Calculated properties

According to LAK, lead(II) zirconate in Amm2 (biaxial ε<sub>∥</sub> = +1.6%, (001) plane) has an electron effective mass of 0.37 mₑ.

According to PBE+U, SrGdFe4O7 in P21 has a formation energy per atom of -2.23 eV per atom.

According to HSE06@PBE, tetragonal hafnium(IV) oxide (uniaxial [001] strain of +1%) has a calculated VBM–CBM gap of 6.43 eV. Experimentally, unstrained HfO2 (phase not stated) has a band gap of 5.78 eV.

At the r2SCAN level, TiCoNiSi<sub>6</sub> in P3m1 (remark: doubtful: it includes the strain energy of another functional's geometry) shows a formation energy per atom of -0.37 eV per atom.

According to PET-OMat-S (machine-learned potential), Co<sub>4</sub>HfAl<sub>3</sub> in Im-3m (remark: without LO-TO splitting) has a highest Γ-point phonon frequency of 346 1/cm.

According to GFN1-xTB (tight binding), IrNi<sub>3</sub>Si<sub>4</sub> in Pm (biaxial ε<sub>∥</sub> = +1%, (100) plane) (remark: doubtful: it relaxed to a cell whose proportions differ from the given one's by over 8%) has an average volume per atom of 14.4 Å3/atom.

According to MACE-MPA-0 (machine-learned potential), tungstia in P4/nmm has a minimum optical phonon frequency ω<sub>min</sub> at the Γ point (imaginary modes negative) of -54.80 1/cm.

According to MACE-MPA-0 (machine-learned potential), Mn<sub>3</sub>Co<sub>3</sub>Ga<sub>2</sub> in R-3m has an average volume per atom of 12.4 Å3/atom.

According to PBEsol, Hf3TiO8 in P-4m2 has an electron effective mass of 1.24 mₑ.

At the PET-OMat-S (machine-learned potential) level, SnSi<sub>11</sub> in P-4m2 (biaxial ε<sub>∥</sub> = +3%, (001) plane) shows an E<sub>strain</sub> of 16.19 meV per atom and an avg. in-plane stress (+ = tension) of 3.838 GPa.

At the PET-OMAD-S (machine-learned potential) level, TaWGe<sub>2</sub> in R-3m shows a bulk elastic modulus of 173 GPa.

According to GW (G₀W₀@PBE), ordered W<sub>0.5</sub>Mo<sub>0.5</sub>S<sub>2</sub> in P-6m2 (uniaxial [11-20] strain of +2.4%) has a calculated VBM–CBM gap of 1.12 eV. Measurements on unstrained W0.5Mo0.5S2 (alloy, P63/mmc) find a band gap of 1.4 eV (photoluminescence at ambient conditions).

According to mBJ, Sr2InVO6 in Fm-3m (on the lattice of Sr2InTaO6) (remark: doubtful) has a directionally averaged hole effective mass (harmonic mean) of 1.560 mₑ.

According to LAK, rutile tin(IV) oxide (biaxial ε<sub>∥</sub> = +1.5%, (001) plane) has a directionally averaged hole effective mass (harmonic mean) of 1.518 mₑ.

At the optB88-vdW level, δ′-NbN in P63/mmc (+2% uniaxial strain along [0001]) (remark: without LO-TO splitting) shows a highest Γ-point phonon frequency of 626 1/cm.

At the r2SCAN level, lithium scandium tetrafluoride in R-3m (remark: doubtful) shows an electron effective mass of 7.87 mₑ.